At the r²SCAN level, manganese iron boride (Mn2Fe2B) (Pbcm) (remark: the magnetic order is undecided) shows a largest atomic moment of 3.48 μB, a magnetisation of 0.00 T, a size of the spin polarisation at Fermi level of 0.0 % and a lead of parallel spins over the best other order of -13.4 meV per magnetic atom. According to r²SCAN, magnesium nickel germanide (MgNiGe) (Pnma) has a density of 5.76 g/cm³, an energy above competing phases of -29 meV/atom, a cohesive energy of 3.78 eV/atom and a states at Fermi level of 0.39 per eV per atom. At the r²SCAN level, potassium chromium manganese phosphide (K3CrMn2P3) (Cmme) shows a magnetic moment of 0.0 μB/atom. According to r²SCAN, potassium iron arsenide (K2FeAs2) (Ibam) has a density of 3.26 g/cm³, a cohesive energy of 2.86 eV/atom and a states at Fermi level of 0.461 per eV per atom. At the r²SCAN+rVV10 level, Cs4TaSbCl12 (P4/mmm) shows a density of 3.79 g/cm³, an energy above competing phases of -10 meV/atom and a cohesive energy of 3.59 eV/atom. At the r²SCAN level, iron aluminum carbide (Fe6Al2C) (Fm-3m) shows a shear modulus of 50 GPa and a Young's modulus of 135 GPa. According to r²SCAN, Os4Be2Si3 (Cmmm) has a volume of 12 Å³/atom. According to r²SCAN, ThNi2Pt3 (Imm2) has a formation energy of -0.7 eV/atom. At the r²SCAN level, RbSc2Cl6 (Fd-3m) (no spin) shows a formation energy of -2.2 eV/atom. At the r²SCAN+rVV10 level, cesium zinc chloride (CsZnCl3) (Pm-3m) shows a magnetic moment of 0.0 μB/atom. At the PBE level, NaVSe2 (P2/c) shows a magnetic moment of 0.5 μB/atom. According to r²SCAN+D4, SiTeS (P21/c) has a density of 3.52 g/cm³ and an energy above competing phases of 25 meV/atom. According to PBE, Li2ScAl intermetallic (Fm-3m) has a calculated band gap of 0.0 eV. Experiment gives MoO3 (orthorhombic, Pnma) a band gap of 3.03 eV (powder, UV-vis diffuse reflectance). At the r²SCAN+D4 level, MoO3-II (P21/m) shows a calculated band gap of 2.4 eV. According to r²SCAN, sodium technetium fluoride (Na2TcF6) (P-3m1) has a density of 3.71 g/cm³, an energy above competing phases of 85 meV/atom and a cohesive energy of 4.23 eV/atom. According to r²SCAN, titanium vanadium rhodium arsenide (Ti2VRh3As3) (I-4m2) has a centre of the filled Rh d states of -3.71 eV. At the r²SCAN level, Ti5In3 intermetallic (P4/mmm) shows a density of 6.46 g/cm³, a cohesive energy of 4.06 eV/atom and a states at Fermi level of 0.529 per eV per atom. At the r²SCAN+U level, silver iron oxide (Ag4Fe5O10) (P-1) (remark: the magnetic order is undecided) shows a magnetic moment of 0.3 μB/atom. According to r²SCAN, PtZnGa (P42/mmc) has a shear modulus of 14 GPa and a Young's modulus of 40 GPa. According to r²SCAN, iridium platinum boride (Ir2Pt2B) (P63/mmc) has a magnetic moment of 0.0 μB/atom. At the HSE06 level, strontium calcium rhodium hydride (SrCaRhH5) (P4/nmm) shows a calculated least direct gap of 1.22 eV. According to r²SCAN, lithium gold oxide (LiAuO2) (Pmmm) has a calculated band gap of 1.0 eV. According to r²SCAN, lithium manganese mercury oxide (Li2Mn2Hg13O3) (Pm) has a formation energy of -0.6 eV/atom. According to r²SCAN+U, sodium strontium iron fluoride (NaSrFeF6) (P-31c) (remark: the magnetic order is undecided) has a largest atomic moment of 4.10 μB, a magnetisation of 0.00 T and a lead of parallel spins over the best other order of 0.0 meV per magnetic atom.